Calculations on La3Pt3Bi4 (I-43d) with r2SCAN meta-GGA yield a lattice parameter a of 10.23 Å.
Calculations on MgHfTiO5 (C2/m) with GGA-PBEsol yield a lattice parameter a of 10.03 Å, a b lattice parameter of 3.863 Å, a lattice parameter c of 10.17 Å, a density of 5.576 g cm⁻³, an average nearest-neighbor distance of 1.946 Å and an interaxial angle β in the conventional cell of 91.83 °.
With GGA-PBEsol, we obtain for WTi4C5 (R-3m) a lattice parameter a of 3.038 Å and a lattice parameter c of 37.39 Å.
Calculations on a silicon substitutional on aluminum (next to 8 Al and 4 Ta) in Ta3Al5 (P4/mmm) (10% Si-doped) with r2SCAN meta-GGA yield a lattice parameter a of 3.934 Å, a lattice parameter c of 8.267 Å, a mean dopant–neighbour distance over the 12 closest atoms of 2.822 Å and a ΔV/V (per-atom volumes) of -0.861 %.
With GGA-PBE, we obtain for a carbon substitutional on nitrogen (site 1 of 4) in GaAl3N4 (Pm) (1/16 substitution) a lattice parameter a of 5.081 Å, a b lattice parameter of 3.172 Å, a lattice parameter c of 5.474 Å, a mean dopant–neighbour distance over the 4 closest atoms of 1.977 Å and a ΔV/V (per-atom volumes) of 1.058 %.
With GGA-PBE, we obtain for a silicon substitutional on cobalt in nickel cobalt sulfide (I4_1/amd) (1/8 substitution) a lattice parameter a of 6.637 Å, a lattice parameter c of 9.378 Å, a mean dopant–neighbour distance over the 6 closest atoms of 2.298 Å and a ΔV/V (per-atom volumes) of 1.333 %.
Calculations on a zinc substitutional on copper in InCu3O2 (R-3m) (1/12 substitution) with GGA-PBEsol yield a lattice parameter a of 5.773 Å, a lattice parameter c of 9.577 Å, a mean dopant–neighbour distance over the 2 closest atoms of 1.974 Å and a ΔV/V (per-atom volumes) of -0.483 %.
With PBE+D3(BJ), we obtain for SnSSe (C2/m) a lattice parameter a of 13.48 Å, a b lattice parameter of 3.758 Å, a lattice parameter c of 6.490 Å, a density of 5.251 g cm⁻³, an average nearest-neighbor distance of 2.636 Å and an interaxial angle β in the conventional cell of 117.9 °.
With r2SCAN meta-GGA, we obtain for a phosphorus substitutional on tin (next to 1 Ge and 3 Sn) in SnGe3 (P3m1) (16.7% P-doped) a lattice parameter a of 4.158 Å, a lattice parameter c of 20.29 Å, a mean dopant–neighbour distance over the 4 closest atoms of 2.521 Å and a ΔV/V (per-atom volumes) of -2.050 %.
Calculations on Heusler MnNi2Ge (Fm-3m) with GGA-PBEsol yield a lattice parameter a of 5.715 Å, a density of 8.716 g cm⁻³, an average nearest-neighbor distance of 2.475 Å and a shortest nearest-neighbor distance of 2.475 Å. Measurements on it find a = 5.822 Å (L2_1 Heusler, cubic, 300 K, x-ray diffraction).
With r2SCAN meta-GGA, we obtain for LiF (Fm-3m) a lattice parameter a of 3.990 Å, a density of 2.712 g cm⁻³, an average nearest-neighbor distance of 1.995 Å and an average bond length from F to its 6 closest atoms of 1.995 Å. Measurements on it find a = 4.017 Å (cubic, 298 K) and a density of 2.635 g/cm³ (cubic, 293 K).
With GGA-PBE, we obtain for Mo substituting for In in InGaO3 (R32) (1 in 8) a lattice parameter a of 5.340 Å, a lattice parameter c of 14.09 Å, a mean dopant–neighbour distance over the 6 closest atoms of 2.123 Å and a ΔV/V (per-atom volumes) of -0.382 %.
With PBE+D3(BJ), we obtain for Ti2N2ClBr (Pmm2) a lattice parameter a of 3.298 Å, a b lattice parameter of 3.925 Å and a lattice parameter c of 8.026 Å.
With GGA-PBEsol, we obtain for a palladium substitutional on nickel (next to 8 Ni and 4 Pt) in FePt2Ni5 (P4/mmm) (5% Pd-doped) a lattice parameter a of 5.149 Å, a lattice parameter c of 3.595 Å, a mean dopant–neighbour distance over the 12 closest atoms of 2.613 Å and a ΔV/V (per-atom volumes) of 1.203 %.
Calculations on an antimony substitutional on silicon in TiTaSi2 (Immm) (ε_biaxial = +1%, strain plane (010) in the ordered-cell basis, doping level 1/16) with GGA-PBE yield a lattice parameter a of 3.607 Å, a b lattice parameter of 4.613 Å, a lattice parameter c of 7.595 Å, a mean dopant–neighbour distance over the 12 closest atoms of 2.985 Å and a ΔV/V (per-atom volumes) of 2.447 %.
With GGA-PBEsol, we obtain for Ga5PAs4 (R3m) a lattice parameter a of 3.971 Å, a lattice parameter c of 48.62 Å, a density of 5.095 g cm⁻³, an average nearest-neighbor distance of 2.419 Å and a shortest nearest-neighbor distance of 2.358 Å.
With GGA-PBEsol, we obtain for a copper substitutional on magnesium in MgZn2O3 (I-4m2) (1/5 substitution) a lattice parameter a of 3.253 Å, a lattice parameter c of 13.39 Å, a mean dopant–neighbour distance over the 4 closest atoms of 1.979 Å and a ΔV/V (per-atom volumes) of -0.316 %.
With GGA-PBEsol, we obtain for GaAl5As6 (P3m1) a lattice parameter a of 4.010 Å and a lattice parameter c of 19.79 Å.
Calculations on Nb substituting for Ta in M'-YTaO4 (P2/c) (1 in 4) with GGA-PBEsol yield a lattice parameter a of 5.102 Å, a b lattice parameter of 5.414 Å, a lattice parameter c of 5.285 Å, a mean dopant–neighbour distance over the 6 closest atoms of 2.021 Å and a ΔV/V (per-atom volumes) of -0.195 %.
With GGA-PBEsol, we obtain for a (010) film of FeNiB (about 8 Å thick ({100} on the underlying tetragonal axes)) a lattice parameter a of 4.187 Å, a b lattice parameter of 4.955 Å, an average nearest-neighbor distance of 2.030 Å and a separation of the outermost nuclei along the surface normal of 6.518 Å.
With GGA-PBEsol, we obtain for CdZnAsI (R3m) a lattice parameter a of 4.430 Å, a lattice parameter c of 21.39 Å, a density of 5.204 g cm⁻³, an average nearest-neighbor distance of 2.525 Å and a shortest nearest-neighbor distance of 2.337 Å.
With r2SCAN meta-GGA, we obtain for TaWN2 (Imm2) a lattice parameter a of 2.914 Å, a b lattice parameter of 5.753 Å, a lattice parameter c of 5.020 Å, a density of 15.50 g cm⁻³, an average nearest-neighbor distance of 2.198 Å and a shortest nearest-neighbor distance of 2.196 Å.
Calculations on Br substituting for Se in BiCuSeO (P4/nmm) (1 in 8) with GGA-PBEsol yield a lattice parameter a of 3.955 Å, a lattice parameter c of 8.917 Å, a mean dopant–neighbour distance over the 4 closest atoms of 3.107 Å and a ΔV/V (per-atom volumes) of 3.281 %.
Calculations on a scandium substitutional on tantalum (site 2 of 2) in TaSi2C3 (P3m1) (1/8 substitution) with GGA-PBEsol yield a lattice parameter a of 3.170 Å, a lattice parameter c of 15.98 Å, a mean dopant–neighbour distance over the 4 closest atoms of 2.112 Å and a ΔV/V (per-atom volumes) of 0.372 %.